DFT results

Within rev-vdW-DF2, ZrS₂ (zirconium disulphide) (R-3m) is found to have an average volume per atom of 23.1 Å3/atom.
Within MACE-MPA-0 (machine-learned potential), LuY₂LaO₆ (P3m1) (remark: without LO-TO splitting) is found to have a maximum zone-center phonon frequency (no LO-TO splitting) of 555 cm-1.
Nb2Mo2Se5Te3 (P3m1) was studied in r2SCAN+rVV10, where its total magnetic moment per atom equals 0.14 Bohr magnetons per atom.
Ag2Zn5Al (I4/mmm) was studied in DFT-PBEsol, where its intrinsic resistivity at 300 K equals 7.9 μΩ·cm.
Within r2SCAN+rVV10, Sc₂GeSb (R-3m) is found to have a DOS within ~0.2 eV of E_F of 0.522 states/eV per atom and a mean Fermi velocity ⟨v_F⟩ of 5.338 10⁵ m/s.
Zn₃Mg₂Se₃Te₂ (Cm) was studied in MACE-MPA-0+D3(BJ) (machine-learned potential), where its ΔE_f equals -0.75 eV atom⁻¹.
Within DFT-r2SCAN, La₃AsS₂ (Immm) is found to have a ΔE_f of -2.28 eV atom⁻¹.
Hf3ZrCN3 (P4/mmm) was studied in BEEF-vdW, where its DOS within ~0.2 eV of E_F equals 0.291 states/eV per atom.
Within HISS, TaNbGaB (Cm) is found to have a DOS within ~0.4 eV of E_F of 0.255 states/eV per atom and a mixing energy relative to Ta₂GaB and Nb₂GaB in the R3m structure of -2.017 meV/atom.
Within PET-OMAD-S (machine-learned potential), AgAsSnS₄ (Imma) is found to have a Voigt–Reuss–Hill shear modulus of 19.72 GPa, an E_VRH of 53.95 GPa, an isotropic Poisson ratio (VRH) of 0.368, an aggregate compressional wave velocity V_P of 4.472 km s⁻¹, a polycrystalline transverse sound velocity of 2.044 km s⁻¹ and a Debye temperature Θ_D from the average sound velocity of 246.3 K.
NbSr₂O₄ (I4/mmm) (under uniaxial strain of -1% in the [110] direction) was studied in DFT-HSE06, where its average volume per atom equals 14.5 Å3/atom.
PtTe₂ (platinum ditelluride) (Pnnm) was studied in PET-OMat-S (machine-learned potential), where its average volume per atom equals 26.3 Å3/atom. When PtTe2 (P-3m1) is measured, the volume is 24.43 Å³/atom (diffraction).
Zn₃HgS₂Te₂ (R3m) was studied in v2-sregTM, where its calculated energy gap equals 0.00 eV.
BeZn3Hg2S5Se (Cm) was studied in r2SCAN+rVV10, where its ΔE_f equals -0.72 eV atom⁻¹.
Within DFT-HSE06, Ga4Al2P5Sb (P3m1) is found to have a wavenumber of the lowest-lying optical phonon at the Brillouin zone centre (negative if imaginary) of 42.93 cm-1.
LiO (dilithium peroxide) (P4₂/mmc) (lattice parameters set to AgO values) was studied in WC, where its DOS within ~0.2 eV of E_F equals 1.250 states/eV per atom and its mean Fermi velocity ⟨v_F⟩ equals 2.263 10⁵ m/s.